r²SCAN run on In6N2P3As [Cm] finished: cell parameter a = 6.870 Å, b lattice parameter = 11.95 Å, cell length c = 6.887 Å, D_calc = 5.494 g/cc, nearest-neighbor distance averaged over all atoms = 2.337 Å, angle β between the conventional lattice vectors a and c = 109.0 °
PBEsol run on β-CuCNS [P6_3mc], -2.4% axial strain in the [1-100] direction finished: cell parameter a = 3.708 Å, cell length c = 10.88 Å, D_calc = 3.061 g/cc, nearest-neighbor distance averaged over all atoms = 1.468 Å, shortest bond length from N to its first coordination sphere = 1.175 Å, largest N–ligand distance in the first coordination shell = 1.175 Å; vs experimental value: unstrained CuCNS (P63mc): a = 3.85, c = 10.938 Å; unstrained CuCNS (phase not stated): density = 2.85 g/cm³ (described as amorphous powder)
r²SCAN run on Y2OsPt3Si4 [P-4m2], ε_biax = -2.4% in the (001) plane finished: cell parameter a = 4.028 Å, cell length c = 10.19 Å, D_calc = 10.71 g/cc, nearest-neighbor distance averaged over all atoms = 2.552 Å, shortest bond length from Si to its first coordination sphere = 2.413 Å, largest Si–ligand distance in the first coordination shell = 2.421 Å
PBEsol run on scheelite calcium tungsten oxide finished: cell parameter a = 5.234 Å, cell length c = 11.25 Å, D_calc = 6.204 g/cc, nearest-neighbor distance averaged over all atoms = 1.904 Å; vs experimental value: a = 5.25, c = 11.4 Å (scheelite), density = 6.06 g/cm³ (scheelite, 298 K)
r2SCAN+D3(BJ) run on C2H6Hg2O6S2 [C2/c], pressure: 3 GPa finished: cell parameter a = 14.26 Å, b lattice parameter = 7.988 Å, cell length c = 8.621 Å, D_calc = 4.915 g/cc, nearest-neighbor distance averaged over all atoms = 1.384 Å, shortest bond length from Hg to its first coordination sphere = 2.254 Å
PBEsol run on Mn2Ge [P6_3/mmc], ε_biax = +2.25% in the (0001) plane finished: cell parameter a = 4.204 Å, cell length c = 4.954 Å, D_calc = 7.994 g/cc, nearest-neighbor distance averaged over all atoms = 2.444 Å, shortest bond length from Mn to its first coordination sphere = 2.427 Å, largest Mn–ligand distance in the first coordination shell = 2.725 Å
r²SCAN run on Cu4Ag3Sn3 [P3m1], ε_biax = -4.5% in the (0001) plane finished: cell parameter a = 4.003 Å, cell length c = 13.01 Å, D_calc = 8.590 g/cc, nearest-neighbor distance averaged over all atoms = 2.575 Å, shortest bond length from Cu to its first coordination sphere = 2.503 Å, largest Cu–ligand distance in the first coordination shell = 2.838 Å
r²SCAN run on Ti4RuFe3 [I4/mmm], pressure: 2 GPa finished: cell parameter a = 4.196 Å, cell length c = 23.75 Å, D_calc = 7.306 g/cc, nearest-neighbor distance averaged over all atoms = 2.561 Å, shortest bond length from Ru to its first coordination sphere = 2.584 Å, largest Ru–ligand distance in the first coordination shell = 2.585 Å
r²SCAN run on MoReS2Te2 [Imm2], ε_biax = -1.6% in the (001) plane finished: cell parameter a = 6.913 Å, b lattice parameter = 7.232 Å, cell length c = 10.48 Å, D_calc = 7.625 g/cc, nearest-neighbor distance averaged over all atoms = 2.488 Å, shortest bond length from Te to its first coordination sphere = 2.782 Å
r²SCAN run on HfTiGa4Al6 [I-42m] finished: cell parameter a = 5.629 Å, cell length c = 13.05 Å, D_calc = 5.356 g/cc, nearest-neighbor distance averaged over all atoms = 2.608 Å
HSE06+D3 run on CCl3F3Ge [C2/m], +1% axial strain in the [100] direction finished: cell parameter a = 12.26 Å, b lattice parameter = 9.403 Å, cell length c = 6.394 Å, D_calc = 2.236 g/cc, nearest-neighbor distance averaged over all atoms = 1.713 Å, shortest bond length from F to its first coordination sphere = 1.341 Å
PBEsol run on Ir12Co2Ni [I4/m] finished: cell parameter a = 5.965 Å, cell length c = 11.31 Å, D_calc = 20.50 g/cc, nearest-neighbor distance averaged over all atoms = 2.644 Å, shortest bond length from Ir to its first coordination sphere = 2.638 Å, largest Ir–ligand distance in the first coordination shell = 2.711 Å
PBEsol run on CsPrCdSe3 [Cmcm] finished: cell parameter a = 4.336 Å, b lattice parameter = 15.78 Å, cell length c = 11.21 Å, D_calc = 5.400 g/cc, nearest-neighbor distance averaged over all atoms = 2.833 Å; vs experimental value: a = 4.356, b = 15.747, c = 11.348 Å (153 K, diffraction, on the paper's own axes), density = 5.318 g/cm³ (orthorhombic, 153 K, calculated from X-ray cell)
PBEsol run on VCrO2 [R-3m], magnetic configuration: parallel finished: cell parameter a = 2.748 Å, cell length c = 18.53 Å, D_calc = 5.548 g/cc, nearest-neighbor distance averaged over all atoms = 1.918 Å
PBEsol run on In2TaNbO8 [P2] finished: cell parameter a = 4.837 Å, b lattice parameter = 5.791 Å, cell length c = 5.150 Å, D_calc = 7.271 g/cc, nearest-neighbor distance averaged over all atoms = 1.960 Å, angle β between the conventional lattice vectors a and c = 91.16 °
r²SCAN run on LaZrAgN [Cmcm] finished: cell parameter a = 3.513 Å, b lattice parameter = 19.65 Å, cell length c = 4.552 Å, D_calc = 7.439 g/cc, nearest-neighbor distance averaged over all atoms = 2.509 Å, shortest bond length from Zr to its first coordination sphere = 2.268 Å